{"formula": "CaTl4Rb4O5", "sg": "C2/m", "xc": "r²SCAN+rVV10", "net magnetic moment μ [μB per atom]": 0.0}
{"formula": "V2Sb", "sg": "Pmmn", "xc": "r2SCAN meta-GGA", "largest local moment [Bohr magnetons]": 2.11, "μ_0M_s [T]": 0.00, "magnitude of the spin polarization at the Fermi level [%]": 0.0}
{"formula": "Zr3Lu", "sg": "Pm-3m", "xc": "DFT (PBE)", "density [g/cm3]": 7.68, "energy relative to competing phases [meV atom⁻¹]": 79, "E_coh [eV per atom]": 5.61, "electronic DOS g(EF) [per eV per atom]": 1.59}
{"formula": "Be16Sc6Ge7", "sg": "P-6", "xc": "r2SCAN meta-GGA", "density [g/cm3]": 4.02, "energy relative to competing phases [meV atom⁻¹]": 62, "E_coh [eV per atom]": 4.23, "electronic DOS g(EF) [per eV per atom]": 0.31}
{"formula": "BaHAt", "sg": "Pnma", "xc": "G0W0@r²SCAN (with r²SCAN's spin-orbit coupling added)", "calculated minimum direct band gap (G0W0+SOC) [eV]": 4.74, "calculated Eg,dir − Eg (G0W0+SOC) [eV]": 0.38}
{"formula": "IrSrBaH5", "sg": "Imm2", "xc": "HSE06 hybrid DFT", "calculated direct gap Eg^dir [eV]": 1.16}
{"formula": "RuMnO4", "sg": "I41md", "xc": "r²SCAN+U", "atomic volume [Å³/atom]": 10}
{"formula": "InAuSe2", "sg": "P-4m2", "xc": "r²SCAN+rVV10", "net magnetic moment μ [μB per atom]": 0.0}
{"formula": "Al2IrLi", "sg": "Fm-3m", "xc": "r2SCAN meta-GGA", "net magnetic moment μ [μB per atom]": 0.0}
{"formula": "Pb3Sb4O13", "sg": "R3m", "xc": "a Pourbaix diagram (r²SCAN, with tabulated energies of ions and oxides)", "maximum fraction of atoms other than O and H dissolved or released as gas at pH 5 to 9 and 0.6 to 1 V [%]": 14, "volume of O-bearing solid decomposition products relative to the original material where it is least stable (pH 5 to 9, 0.6 to 1 V)": 0.9, "max. ΔG_pbx (pH 5 to 9, 0.6 to 1 V) [eV per atom]": 0.03, "log₁₀ S_max (solubility S in mol kg⁻¹, pH 5 to 9, E = 0.6 to 1 V)": 0.00}
{"formula": "La2PtSi2", "sg": "Cmcm", "xc": "r2SCAN meta-GGA", "density [g/cm3]": 7.34, "energy relative to competing phases [meV atom⁻¹]": 36, "E_coh [eV per atom]": 5.62, "electronic DOS g(EF) [per eV per atom]": 0.48}
{"formula": "InSnBr3", "sg": "Cmcm", "xc": "r²SCAN+rVV10", "calculated energy gap [eV]": 1.8}
{"formula": "Fe3Ba6Ge5Te5", "sg": "R-3m", "xc": "DFT (PBE)", "net magnetic moment μ [μB per atom]": 0.3}
{"formula": "GaMg2", "sg": "P-62c", "xc": "DFT (PBE)", "density [g/cm3]": 3.23, "energy relative to competing phases [meV atom⁻¹]": -5, "E_coh [eV per atom]": 2.01, "electronic DOS g(EF) [per eV per atom]": 0.37, "expt.": "density = 3.25 g/cm³ (single crystal, X-ray density)"}
{"formula": "Zn3Rb2S4", "sg": "Ibam", "xc": "DFT (PBE)", "calculated energy gap [eV]": 2.6}
{"formula": "Re3KO2N4", "sg": "Cm", "xc": "HSE06 hybrid DFT", "calculated energy gap [eV]": 0.9}
{"formula": "zircon-type CrErO4", "xc": "r²SCAN+U", "E_form [eV per atom]": -2.8}
{"formula": "EuAlTeO6", "sg": "P312", "xc": "r2SCAN meta-GGA", "E_form [eV per atom]": -2.4}
{"formula": "Ni9H", "sg": "P-3m1", "case": "u: 3.0, double counting: fixed, kelvin: 600", "xc": "PBEsol+DMFT at 600 K with U = 3 eV and a fixed double counting", "magnetic-ion character at the poorer band edge in DMFT, set to 0 if gapless or if a wide band determines the gap [%]": 0.0}
{"formula": "ReMo2W2C5", "sg": "P-6m2", "xc": "DFT (PBE)", "shear modulus G [GPa]": 270, "elastic modulus (E) [GPa]": 655}
{"formula": "yellow TlI", "xc": "r²SCANh", "calculated direct gap Eg^dir [eV]": 2.98, "calculated SOC-corrected band gap [eV]": 2.48, "density [g/cm3]": 6.83, "energy relative to competing phases [meV atom⁻¹]": -174, "expt.": "band gap = 2.87 eV (single crystal, 2 K, polarised reflectance), density = 7.1 g/cm³ (yellow rhombic)"}
{"formula": "CoFe3Sc2", "sg": "R-3m", "xc": "r2SCAN meta-GGA", "E_form [eV per atom]": -0.2}
{"formula": "SnF4", "sg": "I4/mmm", "xc": "HSE06 hybrid DFT", "calculated direct gap Eg^dir [eV]": 5.62}
{"formula": "Mg5Te3O12", "sg": "P3", "xc": "r²SCAN+rVV10", "shear modulus G [GPa]": 37, "elastic modulus (E) [GPa]": 91}
{"formula": "Mn6Li16SeO23", "sg": "Cm", "xc": "r²SCAN+U", "E_form [eV per atom]": -2.1}
{"formula": "LiCsS", "sg": "P4/nmm", "xc": "DFT (PBE)", "E_form [eV per atom]": -1.2}
{"formula": "LiOH", "sg": "Pmc21", "xc": "r²SCAN+rVV10", "calculated direct gap Eg^dir [eV]": 5.36}
{"formula": "Nb2Sc3Li3C4", "sg": "R-3m", "xc": "r2SCAN meta-GGA", "compression modulus [GPa]": 58}
{"formula": "VMnF6", "sg": "R-3", "xc": "r2SCAN meta-GGA", "net magnetic moment μ [μB per atom]": 0.8}
{"formula": "Bi3TlNi", "sg": "P63/mmc", "xc": "r2SCAN meta-GGA", "E_form [eV per atom]": 0.1}
{"formula": "Ni3WP2", "sg": "P21/m", "xc": "DFT (PBE)", "atomic volume [Å³/atom]": 12}
{"formula": "CsNa2Bi", "sg": "Fm-3m", "xc": "r²SCAN+rVV10", "net magnetic moment μ [μB per atom]": 0.0}